Calculated properties

Within HSE06, Cu2LaYS4 in I-4m2 is found to have a theoretical minimum direct band gap of 2.064 eV.
CsBe4As3 in P4/mmm was studied in PBEsol, where its theoretical minimum direct band gap equals 0.632 eV.
CaBiSe2Br in C2/m (-0.75% isotropic strain within the (001) plane) was studied in HSE06, where its theoretical minimum direct band gap equals 2.621 eV.
Within HSE06+D3, 1T-PtS2 (+2.25% shear, axes [1-100] and [0001]) is found to have a theoretical minimum direct band gap of 1.657 eV, a ΔE vs. the undeformed cell of 0.622 meV atom⁻¹ and a stress in shear of 0.469 GPa.
C3BrN in P21/m (at 2 GPa) was studied in DD-r2SCANH, where its theoretical minimum direct band gap equals 5.628 eV.
MgScAlTe4 in I-4 (-1% axial strain in the [110] direction) was studied in HSE06, where its theoretical minimum direct band gap equals 2.449 eV, its hole eff. mass (directional harmonic avg.) equals 0.907 m_0, its ΔE vs. the undeformed cell equals 0.402 meV atom⁻¹ and its applied uniaxial stress (σ > 0 for tension) equals -0.367 GPa.
Within r²SCAN, fergusonite LuNbO4 (+2% axial strain in the [010] direction) is found to have a theoretical minimum direct band gap of 4.177 eV.
ScInS2 in P63/mmc was studied in PBEsol, where its theoretical minimum direct band gap equals 1.183 eV.
Within DD-RSH-CAM, C6H9BrN2Se2 in C2/c (on the lattice of C6H9BrN2S2) is found to have a theoretical minimum direct band gap of 4.863 eV.
Within PBEsol, BaSr2CaSb2O in I4mm is found to have a theoretical minimum direct band gap of 0.800 eV.
Within DD-RSH-CAM, SrNiTeO6 in P312 is found to have a theoretical minimum direct band gap of 4.455 eV.
When TaO2 (P42/mnm) is measured, the band gap is 0.3 eV (film, spectroscopic ellipsometry). Within HSE06, TaO2 in P21/c is found to have a theoretical minimum direct band gap of 1.364 eV.
cyclododecasulfur (S) (+3% biaxial (001) strain at constant perpendicular cell length) was studied in r2SCANh, where its theoretical minimum direct band gap equals 3.325 eV.
CuS2TaO7 in Cmcm was studied in r2SCAN+D3(BJ), where its theoretical minimum direct band gap equals 0.867 eV.
Within HSE06, Cu2CdGeTe4 in I-4 (-1.5% isotropic strain within the (001) plane) is found to have a theoretical minimum direct band gap of 0.524 eV.
Within PBE0, Sn4Ge4SeSTe6 in P-1 (+2.4% biaxial strain in the (001) plane) is found to have a theoretical minimum direct band gap of 0.965 eV.
Within HSE06, ordered Ta1.5Nb0.5O5 in P1 (-3% axial strain in the [100] direction) is found to have a theoretical minimum direct band gap of 4.569 eV.
Within HSE06+D3(BJ), SnTeS4 in P-1 (-0.5% biaxial strain in the (100) plane) is found to have a theoretical minimum direct band gap of 1.482 eV.
Experimentally, SnO (P4/nmm) has a smallest direct gap of 2.5 eV. Within LDA, SnO in Pca21 is found to have a theoretical minimum direct band gap of 2.174 eV.
Ta3N5 in Cmcm (+6.75% shear strain between [001] and [010]) was studied in HSE06, where its theoretical minimum direct band gap equals 2.409 eV.
Within HSE06, Cu2MgSnS3Se in Cc (remark: doubtful) is found to have a theoretical minimum direct band gap of 0.348 eV.
Within MN15-L, C4H4O2 in P-1 (under an applied pressure of 4 GPa) is found to have a theoretical minimum direct band gap of 4.466 eV.
LaInHgS3 in Cmcm was studied in optB88-vdW, where its theoretical minimum direct band gap equals 1.136 eV.
As measured, Cu2HgGeS4 (high-temperature orthorhombic, Pmn21) at ambient pressure has a band gap of 1.6 eV. Within HSE06, Cu2HgGeS4 in Pmn21 (under an applied pressure of 12 GPa) is found to have a theoretical minimum direct band gap of 1.694 eV and a median optical transition energy of 6.594 eV.
Within LDA, CS2 in P42/mnm (at 1 GPa) is found to have a theoretical minimum direct band gap of 2.276 eV.
Measurements on unstrained PbSnO3 (Fd-3m) find a band gap of 2.8 eV (powder, UV-vis diffuse reflectance). PbSnO3 in C2/m (+1.5% isotropic strain within the (001) plane) was studied in HSE06, where its theoretical minimum direct band gap equals 3.229 eV.
ordered Mo0.25W0.75S1.75Te0.25 in P3m1 was studied in HSE06+D3(BJ), where its theoretical minimum direct band gap equals 1.539 eV.
ZrSn2SSe5 in P3m1 was studied in evGW0@r2SCAN, where its theoretical minimum direct band gap equals 1.750 eV.
In the lab, Cu2ZnSiTe4 (I-42m) shows a band gap of 1.47 eV (stannite, 300 K, direct). Within AM05, stannite Cu2ZnSiTe4 in I-42m is found to have a theoretical minimum direct band gap of 0.290 eV.
Within r²SCAN, AgAuBr4 in C2/m is found to have a theoretical minimum direct band gap of 0.762 eV.
Within LDA, TaAs2SbO10 in Fmm2 (under an applied pressure of 8 GPa) (remark: doubtful: the gap is so narrow that the bands may be crossed or inverted) is found to have a theoretical minimum direct band gap of 0.048 eV.
Within r2SCAN+D4, C28H16N2 in C2/c is found to have a theoretical minimum direct band gap of 1.692 eV.